DFT results

* Co2ICl3, sheet: optB86b-vdW (remark: doubtful) work function Φ 6.13 eV
* TaWSe4 (Cm), sheet, 2 layers: PBE+D3(BJ) work function Φ 5.34 eV
* indium monobismuthide (InBi) (P6<sub>3</sub>/mmc), (11-20) surface, 6.5 Å thick film: r²SCAN work function Φ 4.55 eV
* titanium monosulphide (TiS) (P-6m2), (11-20) surface, 9.7 Å thick film: r²SCAN work function Φ 3.49 eV
* ZnPbNP (P3m1), (11-20) surface, 5.7 Å thick film: PBEsol work function Φ 5.26 eV
* Ta-Ni compound TaNi<sub>2</sub>, film with its surfaces parallel to the (110) planes, ~11 Å thick, outermost Ni replaced by Al: PBE work function Φ 4.15 eV
* nickel tin arsenide NiSnAs<sub>2</sub> (R3m), (11-20) surface, 6.0 Å thick film: PBE work function Φ 4.42 eV
* Ta2Mo3 (Fmmm), (010) surface, 4.6 Å film: r²SCAN work function Φ 4.62 eV
* theta-Al<sub>2</sub>Cu, (100) surface, 15.2 Å thick film: PBE work function Φ 4.39 eV
* L12 Pd<sub>3</sub>Sn (Pm-3m), (111) surface, 6.9 Å thick film: SCAN work function Φ 4.79 eV
* 2H-NbSe2 (P63/mmc), sheet, 2 layers: rev-vdW-DF2 work function Φ 5.80 eV [lab value: NbSe2 (P63/mmc): work function = 5.9 eV]
* Ni-Pt compound NiPt, film with its surfaces parallel to the (110) planes, film thickness ~8 Å, {100}-oriented with respect to the parent cubic axes, Au in place of the outermost Pt: PBEsol work function Φ 5.27 eV
* RuCoGeSi (P2<sub>1</sub>), (001) surface, 4.7 Å thick film: LDA work function Φ 4.88 eV
* HfSeTe (P3m1), two-dimensional (2D) nanosheet, thickness of 4 layers: LDA (remark: doubtful) work function Φ 5.16 eV
* tungsten molybdenum silicide WMo<sub>2</sub>Si<sub>6</sub> (C222), (001) surface, 19.7 Å thick film: PBEsol work function Φ 4.28 eV
* VMn2Si (Fm-3m), (110) surface, 4.0 Å film: PBEsol (remark: doubtful) work function Φ 4.75 eV